Computed values

wurtzite cadmium selenide, +1.5% (0001) biaxial strain by Stillinger-Weber (force field) => E(ε) − E(0) 4.283 meV per atom, average in-plane stress (tensile positive) 1.625 GPa
ZrSi3C4 [P3m1, trigonal] by PET-OMAD-S (machine-learned potential) => lowest zone-center optical phonon frequency (negative if imaginary) -72.97 cm⁻¹
Cd3SeTe2 [P3m1, trigonal] by DFT (LDA) => lowest zone-center optical phonon frequency (negative if imaginary) 28.35 cm⁻¹
VTa2NbO8 [Cmmm], -3% biaxial strain in the (010) plane, other dimensions held by DFT-PBEsol => calculated band gap E_g 0.00 eV
Pb2TiSnO6 [P4mm, tetragonal], +2% strain applied along the [110] axis by DFT (LDA) => calculated band gap E_g 1.06 eV
LiMnAsO4 [Pnma], +0.5% uniaxial strain along [001] by DFT-PBE (remark: not the ground state) => average electron effective mass 0.42 m0
rock-salt lead telluride [Fm-3m, cubic] by DFT (LDA) => atomic volume 32.7 Å³/atom; vs experiment: volume = 33.73 Å³/atom (diffraction)
K2Te [Fm-3m] by PET-OMat-S (machine-learned potential) => incompressibility 13 GPa
TiVGe4 [F222, orthorhombic], -0.8% (001) biaxial strain by DFT-PBEsol => d_max from V to its first coordination shell 2.806 Å, lattice strain Δd/d_0 of the (001) planes 0.429 %
GeSi2 [P-3m1], +1% biaxial strain in the (0001) plane by Tersoff (force field) (remark: without LO-TO splitting) => top zone-centre optical mode 514 cm⁻¹
TiTaSi2 [Immm] by DFT-PBE => unit cell dimension a 3.571 Å, cell parameter along the b axis 4.553 Å, c 7.520 Å, density 7.740 g/cc, mean nearest-neighbour distance 2.580 Å, shortest Si nearest-neighbour distance 2.566 Å
inverse Heusler Mn2CoAl, +2.4% (001) biaxial strain by PBE0 (remark: doubtful) => calculated band gap E_g 0.00 eV
PbSnPSb [R3m, rhombohedral] by DFT-PBE => atomic volume 33.5 Å³/atom
Ba2TiTaO6 [P4/mmm, tetragonal], applied [100]–[001] shear of +3.38% by DFT-PBEsol => D(E) averaged from about 0.2 eV below to about 0.2 eV above E_F 0.229 states/eV per atom
ordered W0.5Mo0.5N [P-3m1, trigonal] by DFT-PBE => D(E) averaged from about 0.2 eV below to about 0.2 eV above E_F 0.431 states/eV per atom, average electron speed at the Fermi level 7.430 10⁵ m/s
VSe2, sheet, +1.6% biaxial strain in its plane by SevenNet-0 (machine-learned potential) (remark: not the ground state; without LO-TO splitting) => top zone-centre optical mode 251 cm⁻¹
CrBr2 [C2/m], at 3 GPa by rVV10 (remark: not the ground state; without LO-TO splitting) => top zone-centre optical mode 262 cm⁻¹
RuCuAl4 [I422, tetragonal] by DFT (r2SCAN) => D(E) averaged from about 0.2 eV below to about 0.2 eV above E_F 0.479 states/eV per atom
ordered KCl0.75Br0.25 [R-3m, rhombohedral], +1% (0001) biaxial strain by PET-MAD-S 1.6 (machine-learned potential) => atomic volume 32.6 Å³/atom
thortveitite-type cadmium pyroarsenate, -3.6% strain applied along the [001] axis by DFT-PBEsol => d_max from Cd to its first coordination shell 2.342 Å, average strain perpendicular to the loading direction 1.489 %
HfGeSi2O8 [P3m1, trigonal], at 1.5 GPa by DFT-PBE => atomic volume 21.3 Å³/atom
TaW2Mo [P2/m, monoclinic], +2.25% (001) biaxial strain by EAM (force field) => atomic volume 16.7 Å³/atom
Ge2InGaSe5 [P3m1, trigonal] by DFT (LDA) => atomic volume 22.0 Å³/atom
Bi2Te3, sheet by DFT-PBEsol => VBM depth below vacuum 5.39 eV
cubic yttrium oxide [Ia-3, cubic], biaxially strained by +2.4% in the (001) plane, cell otherwise fixed by DFT (r2SCAN) => mean nearest-neighbour distance 2.294 Å, shortest Y nearest-neighbour distance 2.288 Å, d_max from Y to its first coordination shell 2.363 Å
Sr3Hf2ZrO9 [P4/mmm], -1.5% biaxial strain in the (001) plane by SevenNet-l3i5 (machine-learned potential) => atomic volume 14.1 Å³/atom
MoB2 [P63/mmc] by DFT (r2SCAN) => D(E) averaged from about 0.2 eV below to about 0.2 eV above E_F 0.183 states/eV per atom, Hill-averaged shear modulus G_H 234.0 GPa, E_Hill 554.8 GPa, elastic stiffness constant C11 532.2 GPa, elastic stiffness constant C12 183.7 GPa, elastic stiffness constant C13 89.04 GPa; vs experiment: MoB2 (phase not stated): Young's modulus = 569 GPa
Tl2Ga2Se3Te [R3m] by PBE+D3(BJ) => formation enthalpy -0.25 eV/atom
InScO3 [R-3c, rhombohedral] by MACE-MPA-0 (machine-learned potential) => lowest zone-center optical phonon frequency (negative if imaginary) -151.6 cm⁻¹
TiO2 (titanium dioxide) [Fd-3m, cubic], +1.5% (001) biaxial strain by DFT-PBE => E(ε) − E(0) 2.086 meV per atom, average in-plane stress (tensile positive) 0.904 GPa
GaB3As2Sb2 [P3m1, trigonal] by DFT-PBEsol => D(E) averaged from about 0.2 eV below to about 0.2 eV above E_F 0.057 states/eV per atom
Al2AsN [Cm, monoclinic], -1% (010) biaxial strain by DFT-PBEsol => D(E) averaged from about 0.2 eV below to about 0.2 eV above E_F 0.016 states/eV per atom, E(ε) − E(0) 1.560 meV per atom, average in-plane stress (tensile positive) -1.616 GPa